Computed values

1. bcc V, +1.5% strain applied along the [111] axis: PET-OMAD-S (machine-learned potential) average volume per atom 12.9 Å³/atom; vs experiment: unstrained V (Im-3m): volume 13.88 Å³/atom (diffraction)